Calculated properties

In the lab, BP (F-43m) shows a band gap of 2.0 eV (300 K). At the GW (G₀W₀@r²SCAN) level, wurtzite BP [P63mc] shows a calculated band gap of 1.82 eV. According to DFT-PBEsol, Mg2CdZnS4 [R3m] has a calculated band gap of 0.96 eV.